HfS3 in P21/m
functional: DD-RSH-CAM
theoretical E_gap: 2.20 eV
expt.: optical gap 1.95 eV (ZrSe3 type, diffuse reflectance spectroscopy)

orthorhombic Ni3Pd in Fmmm
functional: optPBE-vdW
theoretical E_gap: 0.00 eV

orthorhombic SnHfSi2O8 in Cmmm
functional: HSEsol
theoretical E_gap: 4.65 eV

hexagonal Ca3AgAl3Sn2 in P-62m
functional: WC
theoretical E_gap: 0.00 eV

Ga4C3 in R-3m, -0.8% biaxial strain in the (0001) plane
functional: HSE06
theoretical E_gap: 1.04 eV

cubic ZnTiF6 in Fm-3m
functional: r2SCAN
theoretical E_gap: 4.74 eV

orthorhombic Ba2Zn4Al2SiGe in Amm2, -1.5% [001] uniaxial strain
functional: r2SCAN
theoretical E_gap: 0.00 eV

cubic Sr2HfAlO6 in Fm-3m
functional: PBEsol
theoretical E_gap: 0.00 eV

orthorhombic AlBNP in Pmc21, biaxial ε_∥ = +1.5%, (100) plane
functional: HSE06
theoretical E_gap: 1.55 eV

CaMgF4 in I41/a
functional: DSH
theoretical E_gap: 13.29 eV

monoclinic GeTe2 in P21/c, with the lattice vectors of SiTe2
functional: HSEsol+SOC
theoretical E_gap: 0.24 eV
expt.: GeTe2 (phase not stated): optical gap 0.84 eV (film, annealed at 80 °C, partly crystallised, Tauc plot)

tetragonal Tl2NaInF6 in I4/m
functional: r2SCAN
theoretical E_gap: 4.69 eV

tetragonal GaAl2N3 in I-4m2
functional: RS-DDH
theoretical E_gap: 4.88 eV
expt.: GaAl2N3 (alloy, P63mc): band gap 4.87 eV (film, optical transmittance and reflectance)

cubic Co4Al3Si in Im-3m
functional: HSE06
theoretical E_gap: 0.00 eV

rhombohedral GaSeF in R3m, at a pressure of 6 GPa
functional: HSE06+D3
theoretical E_gap: 3.88 eV

ZrSn2C3 in Imm2
functional: LDA
theoretical E_gap: 1.09 eV